DFT results

formula	symmetry	system	functional	remark	result	measured
tetragonal AgScO	P4/nmm	-	DFT-r2SCAN	-	formation energy -2.11 eV/atom	-
tetragonal SnCd3Se4	I-42m	-	HSEsol	-	calculated minimum direct band gap 2.057 eV; reciprocal of the direction-averaged inverse hole effective mass 0.693 m_e	-
MoPt2-type VPt2	Immm	-	SG4	-	electronic density of states near the Fermi level (within about 0.2 eV) 0.681 states/eV per atom; Fermi-surface average of vF 4.662 10⁵ m/s	-
cubic PdScP	F-43m	-	vdW-DF-cx	-	calculated energy gap 0.58 eV	-
tetragonal AgPtRhNb	I-4m2	-	DFT-r2SCAN	-	ρλ figure of merit for basal-plane transport 14.87 10⁻¹⁶ Ω m²; ρλ along the c-axis 9.019 10⁻¹⁶ Ω m²	-
tetragonal GaAlTe5	I-4	-	PET-OMAD-S (machine-learned potential)	-	average volume per atom 30.2 Å³/atom	-
MnFeNi	Imm2	-	SevenNet-0 (machine-learned potential)	-	softest optical mode frequency at q = 0 (negative if unstable) 117.7 cm^-1	-
orthorhombic InSbSe3	Cmc21	+3% [100] uniaxial strain	evGW@r2SCAN	-	calculated energy gap 0.51 eV	unstrained InSbSe3 (α, orthorhombic): band gap 1.1 eV
tetragonal ScFe2CrN	P4/mmm	-	DFT-PBEsol	-	formation energy -0.34 eV/atom	-
CaCu2Si	P63/mmc	-	PET-MAD-S 1.6 (machine-learned potential)	without LO-TO splitting	highest optical phonon frequency at Γ 357 cm^-1	-
rhombohedral Zn3PbSe2Te2	R3m	-	DFT-r2SCAN	-	formation energy -0.56 eV/atom	-
hexagonal SnPdZr	P63mc	-	MACE-MPA-0 (machine-learned potential)	-	softest optical mode frequency at q = 0 (negative if unstable) 77.16 cm^-1	-
monoclinic Cd2Mg2STe3	Cm	ε_biax = -1.2% in the (001) plane	DFT-PBEsol	-	average volume per atom 30.6 Å³/atom	-
rhombohedral AlN	R3m	-	PET-OMat-S (machine-learned potential)	-	average volume per atom 10.7 Å³/atom	AlN (P63mc): volume 10.43 Å³/atom (diffraction)
orthorhombic PtIrW2	Pmmm	-	OFR2	-	average volume per atom 15.0 Å³/atom	-
rhombohedral RuKSe2	R3m	-	DFT-HSE06	doubtful: the run may have ended in a false, metastable or unconverged electronic or spin state; without LO-TO splitting	highest optical phonon frequency at Γ 256 cm^-1	-
hexagonal AlNbTiN	P-6m2	-	DFT (LDA)	-	formation energy -1.18 eV/atom	-
tetragonal VBa3Se5	I4/mcm	-	EV93	-	highest spin magnetic moment among all atomic sites 1.072 Bohr magnetons	-
cubic GaCuYCa	F-43m	-	PET-OMat-S (machine-learned potential)	-	G_VRH 28.78 GPa; Young's modulus (Voigt–Reuss–Hill average) 73.30 GPa; elastic constant C11 78.60 GPa; elastic constant C12 41.66 GPa; elastic constant C44 38.74 GPa; polycrystalline Poisson's ratio ν (Hill average) 0.274	-
monoclinic Cs5F4Cl	C2/m	-	PET-MAD-S 1.6 (machine-learned potential)	-	average volume per atom 29.9 Å³/atom	-
cubic ZrHfBa2O6	Fm-3m	at 5 gigapascals	DFT-PBEsol	without LO-TO splitting	highest optical phonon frequency at Γ 839 cm^-1	-
tetragonal AuNaLi2O	P4/mmm	-	DFT-HSE06	-	formation energy -1.03 eV/atom	-
orthorhombic Ga4Pt2ZrHf	Amm2	at 4 gigapascals	MACE-MPA-0 (machine-learned potential)	without LO-TO splitting	highest optical phonon frequency at Γ 241 cm^-1	-
orthorhombic MoTiN	Imma	-	r2SCAN+SOC	-	formation energy -0.91 eV/atom	-